Computed values

Bi2FeAlO6 in R3, -2% biaxial strain in the (0001) plane | PBEsol (remark: not the ground state) | largest single-site spin moment (m_max): 3.923 μB | ⟨σ∥⟩ (tension positive): -7.154 GPa
Mo4AlS8 in F-43m, +1.5% biaxial strain in the (001) plane | PBE | largest single-site spin moment (m_max): 0.000 μB
KCa2V3O10 in P4/mmm | r2SCAN | largest single-site spin moment (m_max): 0.000 μB
ordered MnS0.5Se0.5 in C222 | PBE | largest single-site spin moment (m_max): 3.896 μB
Cs2MoNaF6 in Fm-3m, under biaxial strain of +2.4% in the (111) plane, other dimensions fixed | HSE06@PBE | largest single-site spin moment (m_max): 2.465 μB
stannite Ag2CoSnS4 | MS2 | largest single-site spin moment (m_max): 2.296 μB
AgTl2CrF6 in Fm-3m | r2SCAN | largest single-site spin moment (m_max): 2.880 μB
MgNiO2 in R-3m | PBEsol+U | largest single-site spin moment (m_max): 1.701 μB
Rb7VAs4 in Pmn21 | PBE | largest single-site spin moment (m_max): 0.000 μB
KV3F10 in P63mc | PBE+U | largest single-site spin moment (m_max): 1.900 μB
Sr2Ca2V3O10 in I4/mmm | r2SCAN | largest single-site spin moment (m_max): 1.030 μB
Tl2Mn3BiO8 in R-3m | PBE+U | largest single-site spin moment (m_max): 4.420 μB
CsCrP2Te7 in C2 | PBE | largest single-site spin moment (m_max): 2.848 μB
MgAg2NiF7 in Imma | r2SCAN | largest single-site spin moment (m_max): 1.820 μB
Ni3TeO6 in R3, spins alternating (10-10) planes | PBEsol | largest single-site spin moment (m_max): 1.446 μB | energy with respect to the ferromagnetically initialized state: -40.90 meV per Ni atom [experiment: Ni3TeO6 (R3): ordered moment 2.03 μB (for Ni, neutron powder diffraction)]
Pb3MnNb2O9 in Cm | r2SCAN | largest single-site spin moment (m_max): 4.510 μB
CaMn2SbBi in P3m1 | PBE | largest single-site spin moment (m_max): 3.456 μB
cubic KMnF3, biaxial ε∥ = +1%, (001) plane | BLYP | largest single-site spin moment (m_max): 4.468 μB [experiment: unstrained KMnF3 (perovskite, Pm-3m): ordered moment 5.1 μB (for Mn, neutron diffraction)]
BaLu2MnF10 in I4/mmm | r2SCAN | largest single-site spin moment (m_max): 4.640 μB
RhCu2 in I4/mmm | PBEsol (remark: doubtful) | largest single-site spin moment (m_max): 0.001 μB
RbNa2Ni3F9 in P63/mmc | r2SCAN | largest single-site spin moment (m_max): 1.730 μB
V3Ni3As2 in C2 | PBE | largest single-site spin moment (m_max): 0.000 μB
Na5Mn4FeO10 in R-3m | PBE+U | largest single-site spin moment (m_max): 4.300 μB
VBr3, two-dimensional structure, biaxial strain ε∥ = +1% | HSE06 | largest single-site spin moment (m_max): 1.911 μB